Calculated properties

## SrNa4Te2F2 (P4/mmm), at 2 GPa
SevenNet-0+D3(BJ) (machine-learned potential) results
volume: 25.6 Å³ per atom

## indium monoantimonide (InSb) (Pmna)
hybrid DFT (HSE06) results
volume: 28.0 Å³ per atom
observed: InSb (F-43m): volume 33.85 Å³/atom (diffraction)

## WNb6TaC4 (P3m1), at 8 GPa
hybrid DFT (HSE06) results
volume: 13.3 Å³ per atom

## NbY3O7 (Pnma)
DFT-PBEsol results
volume: 13.0 Å³ per atom